Simulation summary

Compound; Symmetry; expt.; Method; Remark; Result
Cs5S2F; C2/c; -; DFT-HSE06; -; "calculated least direct gap 3.27 eV; calculated band gap with spin-orbit coupling 3.27 eV"
AmI4Pb; C2/m; -; DFT-HSE06; -; calculated least direct gap 1.89 eV
FrCl4F; C2/m; -; DFT-HSE06; -; "calculated least direct gap 3.86 eV; calculated band gap with spin-orbit coupling 3.82 eV; calculated least direct gap with spin-orbit coupling 3.83 eV"
TlS3Cl; P-1; -; r2SCAN+rVV10; -; "calculated least direct gap 2.29 eV; calculated band gap with spin-orbit coupling 2.14 eV"
Li3Ca2TaO6; C2/m; -; DFT-HSE06; -; "calculated least direct gap 6.24 eV; calculated band gap with spin-orbit coupling 6.02 eV; calculated least direct gap with spin-orbit coupling 6.21 eV"
Cd(CH4N2S)2(SCN)2; P-1; -; DFT-HSE06; -; "calculated least direct gap 4.78 eV; calculated band gap with spin-orbit coupling 4.64 eV"
O5Ta2; Cm; "O5Ta2 (Amm2): band gap = 4.0 eV (powder, diffuse reflectance); O5Ta2 (phase not stated): band gap = 4.0 eV (approximate)"; DFT-HSE06; -; "calculated least direct gap 4.76 eV; calculated band gap with spin-orbit coupling 4.64 eV; calculated least direct gap with spin-orbit coupling 4.72 eV"
K2Ce(PO4)2; I41/amd; K2Ce(PO4)2 (P21/c): band gap = 2.46 eV (optical absorption); DFT-HSE06; -; "calculated least direct gap 3.16 eV; calculated band gap with spin-orbit coupling 3.03 eV; calculated least direct gap with spin-orbit coupling 3.03 eV"
As2CsRbS4; C2; -; DFT-HSE06; -; "calculated least direct gap 2.77 eV; calculated band gap with spin-orbit coupling 2.72 eV"
PrFe(CN)6·4H2O; Cmcm; -; r2SCAN+rVV10; 4f levels left out; calculated least direct gap 0.88 eV
Br4CuK2Tl; Cmcm; -; r2SCAN+rVV10; -; "calculated least direct gap 2.55 eV; calculated band gap with spin-orbit coupling 2.33 eV"
LiCr2TaO6; R3; -; DFT-HSE06; -; "calculated least direct gap 4.44 eV; calculated band gap with spin-orbit coupling 4.35 eV"
Ca5CrN5; C2/m; -; DFT-HSE06; -; "calculated least direct gap 0.77 eV; calculated band gap with spin-orbit coupling 0.59 eV"
CdI; P-3m1; -; DFT-HSE06; -; "calculated least direct gap 2.55 eV; calculated band gap with spin-orbit coupling 2.41 eV; calculated least direct gap with spin-orbit coupling 2.41 eV"
Cl8Cs3LiMg2; P-3m1; -; DFT-HSE06; -; "calculated least direct gap 6.65 eV; calculated band gap with spin-orbit coupling 6.62 eV"
Bi17O34W3; P1; -; DFT-HSE06; -; "calculated least direct gap 1.73 eV; calculated band gap with spin-orbit coupling 1.16 eV"
Bi2Se3; P-3m1; Bi2Se3 (tetradymite, R-3m): band gap = 0.27 eV (298 K); DFT-HSE06; -; "calculated least direct gap 0.94 eV; calculated band gap with spin-orbit coupling 0.23 eV; calculated least direct gap with spin-orbit coupling 0.23 eV"
Cs2H6Ni; Fm-3m; -; DFT-r2SCAN; -; calculated least direct gap 3.77 eV
AcHCl2; P21/m; -; DFT-HSE06; -; "calculated least direct gap 5.28 eV; calculated band gap with spin-orbit coupling 5.25 eV; calculated least direct gap with spin-orbit coupling 5.27 eV"
lammerite-β (As2Cu3O8); -; -; DFT-HSE06; -; calculated least direct gap 3.60 eV
AcNpO5; Immm; -; DFT-HSE06; -; "calculated least direct gap 3.11 eV; calculated band gap with spin-orbit coupling 2.44 eV; calculated least direct gap with spin-orbit coupling 2.68 eV"
Ga2S3; Imm2; "Ga2S3 (Cc): band gap = 3.2 eV; Ga2S3 (monoclinic, Cc): band gap = 3.05 eV (single crystal, 300 K, thermoreflectance)"; DFT-HSE06; -; "calculated least direct gap 2.72 eV; calculated band gap with spin-orbit coupling 2.59 eV"
Fe2K3O12P3; C2/c; -; DFT-HSE06; -; calculated least direct gap 3.82 eV
C12H9NO3; P-1; -; DFT-HSE06; -; "calculated least direct gap 2.48 eV; calculated band gap with spin-orbit coupling 2.48 eV"
CeCu2F8K; I422; -; DFT-HSE06; -; calculated least direct gap 1.93 eV
GeNa3Np3S8; R-3m; -; DFT-HSE06; -; calculated least direct gap 0.95 eV
F7Os; P-1; -; r2SCAN+rVV10; -; "calculated least direct gap 0.16 eV; calculated band gap with spin-orbit coupling 0.13 eV"
HfSe3; P2_1/m; optical gap = 1.02 eV (ZrSe3 type, diffuse reflectance spectroscopy); GW (G0W0@r2SCAN); -; "calculated least direct gap 1.55 eV; quasiparticle weight at valence top 0.78; quasiparticle weight at conduction bottom 0.78; calculated band gap with spin-orbit coupling 1.09 eV; calculated least direct gap with spin-orbit coupling 1.51 eV"
BaO8P2Pd; R-3; -; DFT-HSE06; -; "calculated least direct gap 3.33 eV; calculated band gap with spin-orbit coupling 3.27 eV"
C24H16Mo3N4O9; C2; -; DFT-HSE06; -; "calculated least direct gap 3.36 eV; calculated band gap with spin-orbit coupling 3.31 eV"
C14H13CoNO7; P-1; -; DFT-HSE06; -; calculated least direct gap 3.14 eV
BrIMg; C2/m; -; DFT-HSE06; -; "calculated least direct gap 4.73 eV; calculated band gap with spin-orbit coupling 4.45 eV; calculated least direct gap with spin-orbit coupling 4.45 eV"